First-principles data

[LDA] Ge₂SiN₄ (R3m): calculated widest gap near the Fermi level = 1.757 eV, calculated gap between filled and empty levels = 1.757 eV
[SevenNet-l3i5 (machine-learned potential)] ThTl₃ (Pm3̄m), (1 1 1) facet, 5.5 Å film: surface energy = 0.4 J/m²
[PBE] Cs₃SbAsI₉ (P3m1), neutral missing cesium atom (VCs) (site 2 of 3), 28-atom cell: mean outward shift of the defect site's first shell of neighbours = 0.024 Å, largest shift of a host atom = 0.143 Å
[PBE] ZrNiAl (P6̄2m), (101̄0) facet, 11.9 Å film: work function = 3.7 eV
[r2SCAN] ZrSiO (P4/nmm): lattice constant a = 3.297 Å, lattice constant c = 7.305 Å
[PBE] TaW (Cmmm): density of states within about 0.2 eV of the Fermi level = 0.762 states/eV per atom, mean Fermi velocity = 6.293 10⁵ m/s
[PBE] ordered Ge₀.₇₅Si₀.₂₅ (Imm2), (0 1 0) facet, 19.6 Å film, hydrogen-capped: ionization potential = 4.2 eV
[MACE-MPA-0 (machine-learned potential)] VWN2 (Imm2), (100) surface, 4.2 Å film: surface energy = 2.0 J/m²
[PBE] ZrTiInN (P6̄m2), (112̄0) facet, 8.0 Å film: surface energy = 1.6 J/m²
[PBEsol+D3] As₂Te₃ (C2/m), two-dimensional (2D) nanosheet, 4 layers: calculated band gap = 0.4 eV [experiment: bulk As2Te3 (monoclinic, C2/m): band gap = 1.0 eV (0 K)]
[HSE06@PBE] 3R-MoS₂ (R3m), two-dimensional (2D) nanosheet, 2 layers (remark: doubtful: the step to a band edge, which was taken from another method's bands, may not hold here): electron affinity = 3.9 eV [experiment: MoS2 (P63/mmc): electron affinity = 4 eV]
[WC] L12 AgAu₃: formation energy = 0.0 eV per atom
[HSE03] Bi₂OS₂, silicon at the bismuth position (SiBi) (4-fold site) in a sheet, 1 in 8: calculated gap between filled and empty levels = 0.000 eV
[EAM (force field)] hcp Cu, (112̄0) facet, 6.4 Å film: surface energy = 2.1 J/m² [experiment: Cu (Fm-3m): mean surface energy = 1.67 J/m² (near melting point)]
[HSE06] CdMnCl4 (C2/m), sheet, 2 layers: largest spin moment on one atom = 4.578 μB
[revPBE] MoNiSi (F4̄3m): density of states within about 0.4 eV of the Fermi level = 1.034 states/eV per atom, spin polarisation near the Fermi level = 17.25 %, largest spin moment on one atom = 0.970 μB
[PBE0@PBE] ordered Ge₀.₂₅Si₀.₇₅O₂ (C2), neutral missing silicon atom (VSi) (site 1 of 2), 24-atom cell: calculated gap between filled and empty levels = 3.186 eV, net spin moment of the cell = 4 μB, largest spin moment on one atom = 0.587 μB
[LDA] Al₃As₂Sb (I4̄m2), neutral antisite aluminum on the antimony sublattice (AlSb), 30-atom cell: net spin moment of the cell = 1.993 μB, largest spin moment on one atom = 0.603 μB
[PBE] CsKZnS₂O₆ (R3m): hole mass (harmonic mean over directions) = 5.759 m_e, energy of mixing from Cs2ZnS2O6 and K2ZnS2O6 in the R-3m structure = 6.062 meV/atom
[PBE] NbZr₃O₈ (Pmm2), neutral missing oxygen atom (VO) (site 2 of 6), 24-atom cell (remark: doubtful): density of states within about 0.4 eV of the Fermi level = 0.333 states/eV per atom
[PET-OMat-S (machine-learned potential)] MoO3 (P4/nmm): volume = 15 Å³ per atom [experiment: MoO3 (Pnma): volume = 12.69 Å³/atom (diffraction)]
[PET-OMAD-S (machine-learned potential)] ordered Ta₀.₅Nb₀.₅ (P2₁/m): volume = 18 Å³ per atom
[r2SCAN] SnGe₂SiO₈ (Cmm2): shear modulus (Hill average) = 144.1 GPa, Young's modulus (Hill average) = 363.2 GPa
[PBE] Zr₃N₂ (R3̄c), oxygen at the nitrogen position (ON), 1 in 12 (remark: doubtful: it includes the strain energy of another functional's geometry): substitution energy = -1.9 eV